Computed values

Within r2SCAN+D3(BJ), MgCu2Ga (space group P4/mmm) (+3.6% shear deformation between [100] and [001]) is found to have a near-Fermi-level density of states (DOS, window half-width ≈ 0.2 eV) of 0.236 states/eV per atom, an avg. Fermi velocity v_F of 11.30 10⁵ m/s, a strain energy per atom of 4.184 meV/atom and a shear stress of 2.735 GPa.

TiPdCuAu (space group I-4m2) was studied in DFT-HSE06, where its calculated band gap equals 0.0 eV.

body-centered cubic Mo ((110) in-plane biaxial strain of +1.6%) was studied in DFT-PBEsol, where its near-Fermi-level density of states (DOS, window half-width ≈ 0.2 eV) equals 0.634 states/eV per atom, its avg. Fermi velocity v_F equals 7.778 10⁵ m/s, its direction-averaged ω_p equals 8.634 eV, its ⟨ρλ⟩ (orientational average) equals 5.998 10⁻¹⁶ Ω m², its strain energy per atom equals 11.48 meV/atom and its mean in-plane normal stress in the tension-positive convention equals 7.020 GPa. In the lab, Mo (Im-3m) shows a product of resistivity and mean free path of 6.2 10⁻¹⁶ Ω m² (film, 295 K, by Fuchs' model, Fuchs-Sondheimer fit of resistivity against thickness). In the lab, unstrained Mo (Im-3m) shows a plasma energy of 5.78 eV (from infrared Drude fit, optical).

Within DFT-HSE06, SiWO5 (space group C2/c) is found to have a calculated band gap of 3.9 eV.

Within DFT-r2SCAN, 15R-SiC is found to have an ε(0) of 10. As measured, it has a static permittivity of 9.66 (15R, in the basal plane, 300 K).

Within DFT-HSE06, Ge3Si7 (space group Imm2) (under uniaxial strain of +1% in the [010] direction) is found to have a longest center-to-vertex distance in the Ge coordination polyhedron of 2.434 Å and a mean lateral strain ε_lat of -0.198 %.

LaAg4In2 (space group I4/mmm) was studied in DFT-r2SCAN, where its formation enthalpy equals -0.3 eV per atom.

Within DFT (LDA), ZrNi2In (space group P63/mmc) is found to have a cell volume per atom of 15 A^3/atom.